DFT results

InAl$_{4}$P$_{4}$Sb in R3m / LAK / theoretical E$_{g}$ 0.9 eV
TiCuSi2 in P4/nmm / PBEsol / theoretical E$_{g}$ 0.0 eV
YScAl$_{2}$O$_{6}$ in R-3 / HSE06 / theoretical E$_{g}$ 6.7 eV
ScSnSbTe$_{4}$ in R3m, -2% uniaxial deformation along [0001] / r2SCAN+rVV10 / theoretical E$_{g}$ 0.4 eV
Mg$_{2}$C in Fm-3m, biaxially strained by +1.5% in the (110) plane / r2SCAN+D4 / theoretical E$_{g}$ 1.0 eV
Pd$_{4}$Au in Immm, biaxially strained by +1% in the (010) plane / HSEsol / theoretical E$_{g}$ 0.0 eV
Mg$_{3}$HgO$_{4}$ in P-43m / WC / theoretical E$_{g}$ 1.2 eV
RhAsSe in P2$_{1}$3, at p = 10 GPa / PBEsol / theoretical E$_{g}$ 1.0 eV
HgSbP in Cm, -0.8% uniaxial deformation along [010] / HSE12s / theoretical E$_{g}$ 0.0 eV
LaAgNiZn in R3m, in the LaRhNiZn lattice / r2SCAN+SOC / theoretical E$_{g}$ 0.0 eV
BaSrPd2P2 in P-3m1 / r²SCAN / theoretical E$_{g}$ 0.0 eV
Tl2CdZnF6 in P4/mmm, +2.4% biaxial strain in the (001) plane / LDA / theoretical E$_{g}$ 3.5 eV
Mg$_{6}$SnAl in P4/mmm / mBEEF / theoretical E$_{g}$ 0.0 eV
AuPS$_{2}$ in Cm / LDA / theoretical E$_{g}$ 0.3 eV
BSe in P-3m1 / HSE06 / theoretical E$_{g}$ 2.8 eV
Na$_{2}$ZnSiS$_{2}$Se$_{2}$ in Fmm2, biaxially strained by +1.2% in the (010) plane / SCAN0 / theoretical E$_{g}$ 3.0 eV
IrCo$_{2}$AlGa$_{2}$ in I4mm / LDA / theoretical E$_{g}$ 0.0 eV
KCa$_{2}$InCl$_{6}$ in R3, in the KCa$_{2}$InBr$_{6}$ lattice / DD-r2SCANH / theoretical E$_{g}$ 6.7 eV
Mg$_{4}$CuGa in I422, biaxially strained by -1.5% in the (100) plane / HSE03 / theoretical E$_{g}$ 0.0 eV
LaCo$_{2}$B$_{2}$ in I4/mmm, biaxially strained by -2% in the (001) plane / LDA / theoretical E$_{g}$ 0.0 eV [observed: unstrained LaCo2B2 (I4/mmm): band gap 0 eV (metallic, no gap)]
Cs2ZnGeCl6 in Fm-3m / HISS (remark: doubtful: the cell's symmetry or starting geometry may have kept it from a lower structure) / theoretical E$_{g}$ 3.2 eV
Ga3ScO6 in R-3 / HSE06 / theoretical E$_{g}$ 4.4 eV
rock-salt CdS in Fm-3m, -1% uniaxial strain along [111] / MS-B86bl / theoretical E$_{g}$ 0.5 eV [observed: unstrained CdS (P63mc): band gap 2.42 eV (bulk)]
WSi5C6 in C222 / r2SCAN+SOC / theoretical E$_{g}$ 0.0 eV